DFT results

DFT-r2SCAN predicts that MoCdTeO$_{6}$ in P-42$_{1}$m, #113 has a cohesive energy of 4.53 eV/atom.
r2SCAN0 gives the sodium ytterbium sulfide NaYbS$_{2}$ in R-3m, #166 an a of 3.912 Å and a lattice parameter c of 19.722 Å. Experiment gives NaYbS2 (R-3m) a = 3.904 Å (tabulated as the in-plane octahedron edge).
revTPSS predicts that rock salt SrO in Fm-3m, #225 (remark: without LO-TO splitting) has a top zone-centre optical mode of 206 cm^-1. In the lab, it shows a highest zone-centre phonon of 224.2 cm⁻¹ (TO mode).
r2SCAN+rVV10 predicts that the lithium niobium oxide LiNb$_{3}$O$_{8}$ in P2$_{1}$/c, #14 has a formation energy per atom of -2.9 eV/atom.
CAM-B3LYP gives the silver tungsten oxide Ag$_{2}$WO$_{4}$ in Pnn2, #34 (at the r2SCAN geometry) a theoretical electronic band gap of 6.0 eV. Experiment gives it an optical gap of 3.22 eV (at an unstated temperature, on a commercial sample).
r2SCAN-L predicts that 312 MAX phase Ti$_{3}$GeC$_{2}$ (remark: the same as without the splitting, since it is a metal in r²SCAN-L) has a highest zone-centre mode frequency (LO/TO splitting included) of 664 cm^-1.
BEEF-vdW gives hexagonal close-packed Tl a longitudinal elastic wave velocity of 1.71 km s⁻¹, a transverse acoustic velocity of 0.731 km s⁻¹ and a θ$_{D}$ of 74.8 K. When Tl (P63/mmc) is measured, the longitudinal speed of sound is 1630 m/s (293 K), the transverse speed of sound is 480 m/s, or 0.48 km/s and the Debye temperature is 96 K (298 K, calorimetric, room temperature fit).
DFT-PBEsol predicts that M'-TaYO$_{4}$ in P2/c, #13 has a formation energy per atom of -3.3 eV/atom. When it is measured, the formation enthalpy is -2067 kJ/mol (M' monoclinic, powder, 298 K, oxide melt solution calorimetry with literature oxide enthalpies).
B3LYP predicts that LiYF4 in I41/a (remark: without LO-TO splitting) has a top zone-centre optical mode of 442 cm^-1. When it is measured, the highest zone-centre phonon is 447 cm⁻¹ (Raman).
PBE+D3 gives hcp Mg in P6$_{3}$/mmc, #194 a shear modulus of a randomly oriented polycrystal of 21.4 GPa, a polycrystalline Young's modulus E of 54.6 GPa, a polycrystalline Poisson's ratio ν of 0.274, a c$_{11}$ of 69.0 GPa, a c$_{12}$ of 30.4 GPa and a c$_{13}$ of 22.0 GPa. Experimentally, Mg (P63/mmc) has a shear modulus of 17.3 GPa (A3, 298 K), a Young's modulus of 45 GPa (soft), a Poisson's ratio of 0.29 (polycrystal, 295 K), a C11 of 59.7 GPa (experimental value quoted from the AIP Handbook), a C12 of 24.9 GPa (single crystal) and a C13 of 21.7 GPa (hexagonal, single crystal, 293 K, ultrasonic).
OFR2 predicts that beta-Ge$_{3}$N$_{4}$ in P6$_{3}$/m, #176 has a formation energy per atom of -0.1 eV/atom. Experiment gives Ge3N4 (phase not stated) a formation enthalpy of -15.1 kcal/mol, or -0.0935 eV/atom (298 K).
BEEF-vdW predicts that SnTi$_{2}$C MAX phase has an atomic volume of 15 A^3/atom.
rev-vdW-DF2 predicts that Mn$_{4}$Be$_{3}$Si$_{3}$O$_{12}$S in P-43n, #218 has a formation energy per atom of -2.4 eV/atom.
PBEsol, harmonic, on the crystal relaxed again in that predicts that gadolinium orthoferrite in Pnma (remark: without LO-TO splitting) has a top zone-centre optical mode of 558 cm^-1. As measured, GdFeO3 (Pnma) has a highest zone-centre phonon of 640.5 cm⁻¹ (powder, 80 K, Raman).
OFR2 gives SnNb$_{2}$C MAX phase in P6$_{3}$/mmc, #194 a formation energy per atom of -0.5 eV/atom.
r2SCANh predicts that the calcium iodide CaI$_{2}$ in P-3m1, #164 has a theoretical electronic band gap of 4.8 eV. When it is measured, the band gap is 6.0 eV.